carbon tetrafluoride phase II, under 0.5 GPa pressure; DSH; theoretical E_g 17.5 eV
Ag3PS4 in I-42m, -1% biaxial strain in the (001) plane; hybrid DFT (HSE06); mean atomic volume 22 Å³/atom; vs measured: unstrained Ag3PS4 (Pmn21): volume = 21.32 Å³/atom (diffraction)
SnGa4S7 in Pc, monoclinic, biaxial ε_∥ = -2%, (001) plane; DFT (r2SCAN); a-axis lattice constant 7.157 Å; b 6.281 Å; length of lattice vector c 12.57 Å; density 3.799 g/cm3; mean nearest-neighbor separation 2.284 Å; shortest bond length from Ga to its first coordination sphere 2.222 Å; vs measured: SnGa4S7 (Pc): a = 7.269, b = 6.361, c = 12.408 Å (293 K, X-ray diffraction, on the paper's own axes); unstrained SnGa4S7 (monoclinic, Pc): density = 3.757 g/cm³ (calculated from X-ray cell)
Cs2CaCd2S4 in C2/m, monoclinic; DFT (PBEsol); electron band mass 0.27 m0
K2PbCl4 (potassium tetrachloroplumbate(II)) in C2/m, monoclinic; WC; transverse wave speed c_T in a polycrystalline solid 1.581 km/s; θ_D from elastic constants 167.6 K
C2H9N4Te4P in Cc, monoclinic; PBEsol+D3; directionally averaged hole effective mass (harmonic mean) 0.994 m0
NiAu2InBi in P3m1, trigonal, at the lattice parameters of PdAu2InBi; HISS; theoretical E_g 0.0 eV
Gd2HfN2S2 in I4/mmm; MACE-MPA-0 (machine-learned potential); compression modulus 135 GPa
Mg4SnSiO8 in P3m1, trigonal; hybrid DFT (HSE06); theoretical direct band gap 4.788 eV
FeGaO4 in I41md, -0.8% biaxial strain in the (001) plane; DFT (PBEsol); mean atomic volume 9 Å³/atom
WMoRu5Ir in C2, monoclinic; DFT (r2SCAN); near-Fermi-level density of states (DOS, window half-width ≈ 0.4 eV) 0.814 states/eV per atom; ΔE vs. Amm2 order 0.395 meV atom⁻¹
Mn2FeAl3 in P4/mmm, tetragonal; SevenNet-l3i5 (machine-learned potential); ΔH_f -0.3 eV/atom
Mn2Pt3Ni5 in P4/mmm, tetragonal; DFT (r2SCAN) (remark: doubtful: it includes the strain energy of another functional's geometry); ΔH_f -0.2 eV/atom
K4Ta3NbO12 in Im-3m, cubic, biaxial ε_∥ = -1%, (111) plane; DFT (PBEsol); strain energy E_s 2.947 meV atom⁻¹; mean biaxial stress (tension positive) -3.617 GPa
Pd3Cu2 in R-3m, rhombohedral; SevenNet-l3i5 (machine-learned potential); G_Hill 54.82 GPa; Hill-averaged Young's modulus 148.7 GPa; elastic stiffness c11 272.4 GPa; elastic stiffness c12 133.7 GPa; elastic stiffness c13 117.3 GPa; elastic stiffness c33 268.2 GPa
Ag2Cu5 in I4/mmm, started as Immm; BEEF-vdW (remark: doubtful: it includes the strain energy of another functional's geometry); total-energy difference E − E_I4/mmm 0.64 meV atom⁻¹
MoSnTe4 in Cmc21, on the lattice of ZrSnTe4; hybrid DFT (HSE06); magnetization M 0.3 μB/atom
Sn2V2SSe7 in P3m1, on the lattice of Ti2V2SSe7; HSE06+D3(BJ); magnetization M 0.2 μB/atom
BeZnPb2As4 in Fmm2, orthorhombic; DFT (r2SCAN); mean atomic volume 25 Å³/atom
BaNiCl6 in R-3m, rhombohedral, under 1 GPa pressure; hybrid DFT (HSE06); energy at which optical absorption first reaches 10 per micrometre 1.623 eV; reflectivity at 589 nm 36.65 %; real part of the complex refractive index at 589 nm 3.235; extinction coefficient k at 589 nm 1.578; real part of the complex refractive index at 193 nm 1.426; extinction coefficient k at 193 nm 0.019
Ba2CoAuN in P4/mmm, tetragonal, biaxial ε_∥ = +1%, (001) plane; DFT (r2SCAN) (remark: doubtful); strain energy E_s 1.716 meV atom⁻¹
MnAl (manganese aluminum) in Pm-3m, cubic, -1.5% uniaxial deformation along [111]; DFT (LDA); magnetization M 0.9 μB/atom
Cu4Co8Sn3Si in R-3m, rhombohedral, under 8 GPa pressure; vdW-DF2 (remark: doubtful: the average over energy may be far from the value at the Fermi level itself, and can even change the other way); near-Fermi-level density of states (DOS, window half-width ≈ 0.4 eV) 0.929 states/eV per atom
NaCuSe in Cmme, orthorhombic, biaxial ε_∥ = +1%, (001) plane; DFT (r2SCAN) (remark: doubtful: it relaxed to a cell whose proportions differ from the given one's by over 8%); energy at which optical absorption first reaches 10 per micrometre 3.227 eV; reflectivity at 589 nm 17.11 %; real part of the complex refractive index at 589 nm 2.411; extinction coefficient k at 589 nm 0.000; real part of the complex refractive index at 193 nm 1.522; extinction coefficient k at 193 nm 1.484
GeBi2Te4 in R3m, rhombohedral, ordered R3m structure with 20% unlike-atom pairs; r²SCAN+rVV10; energy per atom referenced to the R-3m-ordered phase with 40% unlike pairs 11.58 meV atom⁻¹
La3In3ZrTe8 in R-3m, rhombohedral, at the lattice parameters of Y3In3ZrTe8; DFT (r2SCAN); compression modulus 30 GPa
Mn6SSeTe4 in P3m1; MS0; magnetization M 2.5 μB/atom
ZrW2O8 (zirconium tungstate) in P-3m1, trigonal; r²SCAN+rVV10; electron band mass 0.80 m0
Hg3ZnSTe3 in R3m, rhombohedral; DFT (LDA) (remark: doubtful: it includes the strain energy of another functional's geometry); ΔH_f -0.2 eV/atom
Na4BaAs2 in R-3m, rhombohedral; GLLB-SC; theoretical direct band gap 2.113 eV
Sn3PbO8 in Pm, monoclinic, biaxial ε_∥ = +2%, (001) plane; DFT (r2SCAN); strain perpendicular to the (001) plane -2.512 %
In4GaP4Sb in Imm2, orthorhombic; hybrid DFT (HSE06); theoretical direct band gap 0.774 eV